LDA predicts that PbSSeSn (P3m1, no. 156) has an energy of formation of -0.42 eV/atom. r²SCAN predicts that TiRuO4 (P-421m) has an energy of formation of -2.19 eV/atom. GGA-PBE gives MnPd (P4/mmm, no. 123) (remark: doubtful: it includes the strain energy of another functional's geometry) an energy of formation of -0.29 eV/atom. PET-OMat-S (machine-learned potential) gives C₃Pb₃Si₂ (P3m1, no. 156) (remark: doubtful: it includes the strain energy of another functional's geometry) an energy of formation of 0.55 eV/atom. Measurements on RuTi (Pm-3m) find a formation enthalpy of -154 kJ/mol (by calorimetry). SevenNet-0 (machine-learned potential) predicts that RuTi (R3̄m, no. 166) has an energy of formation of -0.43 eV/atom. In the lab, GeO2 (P42/mnm) shows a formation enthalpy of -580.1 kJ/mol (298.15 K). r²SCAN+D3(BJ) predicts that rutile germania (started as Pnnm) (remark: doubtful: it includes the strain energy of another functional's geometry) has an energy of formation of -1.87 eV/atom. PET-MAD-S 1.6 (machine-learned potential) predicts that InLi₃ (I4/mmm, no. 139) has an energy of formation of -0.29 eV/atom. SevenNet-0 (machine-learned potential) predicts that Mg2ZnO3 (P-6m2) has an energy of formation of -2.26 eV/atom.